Computed values

We ran spin-polarised G0W0@HSE06 on tetragonal manganese fluoride MnF3 (I41/a) (start: HSE06) and found that its onset of empty d states above E_C in HSE06-based G0W0 is 0.00 eV.

We ran DFT-r2SCAN on the (102) surface of FeCoAl2 (P4/mmm) and found that its workfunction is 4.62 eV.

When rhombohedral aluminum chromium oxide Al3CrO6 (R-3) is calculated with the RPA on the spins' coupling (on r²SCAN+U's orbitals), the RPA ferromagnetic stabilization energy is -89 meV per magnetic atom.

When hexagonal iron ruthenium aluminum boride FeRu4AlB2 (P-6m2) is calculated with DFT-r2SCAN, the bulk modulus is 250 GPa.

We ran DFT-r2SCAN on Au2HfO5 (P1) and found that its cell volume per atom is 13.3 Å³/atom.

We ran a learned potential, on a structure that the potential relaxed and DFT didn't on LaBiO4 (P21/c) and found that its V_MLIP (MLIP-relaxed geometry, not DFT-relaxed) is 14.53 Å³/atom, its ΔE_f with both energy and relaxation from an ML potential instead of DFT is -2.178 eV per atom and its ML-potential decomposition energy (negative if stable, structure relaxed by the potential and not by DFT) is -19 meV/atom.

We ran DFT-r2SCAN on hexagonal niobium manganese germanide Nb2Mn3Ge (P63/mmc) and found that its ΔH_f is -0.24 eV per atom.

We ran DFT-r2SCAN on MAB phase AlB2Mn2 (Cmmm) and found that its largest atomic magnetic moment is 2.39 μ_B, its magnetisation μ_0M is 0.00 T, its modulus of the electron spin polarization P(E_F) is 0.00 % and its min(E_non-FM) − E_FM is -126 meV per magnetic atom. As measured, AlB2Mn2 (Cmmm) has an ordered moment of 0.71 μB (for Mn, 1.6 K, neutron powder diffraction).

We ran r²SCAN+rVV10 on tetragonal intermetallic Fe4CoPd3Al8 (I4/mmm) and found that its ΔH_f is -0.50 eV per atom.

We ran r²SCAN+rVV10 on tetragonal yttrium copper arsenide Y2Cu3As4 (P4/nmm) and found that its energy relative to competing phases is 11 meV/atom and its DOS at E_F is 0.20 per eV per atom.

We ran optB86b-vdW on orthorhombic bismuth aluminum oxide BiAlO3 (Pnma) and found that its cell volume per atom is 10.9 Å³/atom.

We ran DFT-PBEsol on Y2BiSe (P63/mmc) (compare: mixture) and found that its V_0 (PBEsol) is 26.73 Å³/atom and its formation energy calculated with the PBEsol functional is -1.389 eV per atom.

When LiMnTe2 (Pbcn) is calculated with DFT-r2SCAN, the ΔH_f is -0.69 eV per atom.

We ran DFT-r2SCAN on tetragonal barium indium selenide BaIn2Se4 (I422) and found that its net spin moment is 0.00 μ_B/atom.

We ran DFT-r2SCAN on a monoclinic sodium osmium vanadium oxide Na2OsVO6(100) slab (C2/m) and found that its γ_surf is 0.90 J m-2.

When hexagonal indium molybdenum sulfide InMo3S3 (P63/m) is calculated with r²SCAN+rVV10, the ΔH_f is -0.61 eV per atom.

We ran DFT-r2SCAN on triclinic F20In3NO2RbSc3 (P-1) and found that its calculated E_gap is 4.01 eV.

We ran DFT-r2SCAN on monoclinic O2Si (C2/m) and found that its bulk modulus is 256 GPa. Measurements on O2Si (amorphous) find a bulk modulus of 38 GPa (293 K).

When monoclinic indium boride In2B (P21/c) is calculated with DFT-r2SCAN, the cell volume per atom is 20.9 Å³/atom.

When Li16Ba3Te11 (P4/mmm) is calculated with r²SCAN+rVV10, the calculated E_gap is 1.75 eV.

We ran r²SCAN+rVV10 on trigonal iron scandium tantalum sulfide FeSc2TaS6 (P3m1) and found that its cell volume per atom is 20.4 Å³/atom.

We ran r²SCAN+rVV10 on Pt2In2Te5 (P3m1) and found that its net spin moment is 0.00 μ_B/atom.

When orthorhombic C4Cr4PSiTa2 (Pmma) is calculated with DFT-r2SCAN, the shear modulus G is 113 GPa and the E is 281 GPa.

When Mo3N4 (C2/m) is calculated with DFT-r2SCAN, the calculated density is 7.99 g/cm3, the cohesive energy is 5.70 eV per atom and the DOS at E_F is 0.08 per eV per atom.